Computed values

Measurements on BN (hexagonal layered (hBN), P63/mmc) find a size of the birefringence of 0.9 (single crystal, at 250 nm, optically negative, imaging spectroscopic ellipsometry). Measurements on BN (phase not stated) find a refractive index of 2.117 (at 589 nm, 4-coordinate polymorph). At the r2SCAN, of the electrons alone, at long wavelengths level, boron nitride (Fmm2) shows a birefringence of 0.502 and a refractive index of 1.952.
At the HSE06, on the structure from r2SCAN+U, of the electrons alone, at long wavelengths level, Ca3V2O7 (Cmc21) shows a birefringence of 0.044 and a refractive index of 2.232.
At the HSE06, of the electrons alone, at long wavelengths level, Lu₂MoO₆ (C2/c) shows a birefringence of 0.073 and a refractive index of 2.038.
According to r2SCAN, of the electrons alone, at long wavelengths, BaBeSiO₄ (Cm) has a birefringence of 0.025 and a refractive index of 1.680.
At the HSE06, of the electrons alone, at long wavelengths level, Ag₂Nb₄O₁₁ (Cc) shows a birefringence of 0.096 and a refractive index of 2.312.
According to r2SCAN, of the electrons alone, at long wavelengths, pseudowollastonite-type strontium germanate (C2/c) has a birefringence of 0.071 and a refractive index of 1.697.
At the HSE06, of the electrons alone, at long wavelengths level, InAlO₃ (C2/m) shows a birefringence of 0.067 and a refractive index of 1.813.
According to HSE06, of the electrons alone, at long wavelengths, La2Si3O9 (P63/m) has a birefringence of 0.021 and a refractive index of 1.673.
According to r2SCAN, of the electrons alone, at long wavelengths, Sc2Si3O9 (P63/mcm) has a birefringence of 0.013 and a refractive index of 1.775.
According to r2SCAN, of the electrons alone, at long wavelengths, barium uranate (Pbcm) has a birefringence of 0.131 and a refractive index of 2.095.
In the lab, BaWO4 (I41/a) shows a refractive index of 1.84. At the r2SCAN, of the electrons alone, at long wavelengths level, scheelite-type barium tungstate shows a birefringence of 0.000 and a refractive index of 1.808.
According to HSE06, of the electrons alone, at long wavelengths, La₂B₄O₉ (P1̄) has a birefringence of 0.045 and a refractive index of 1.824.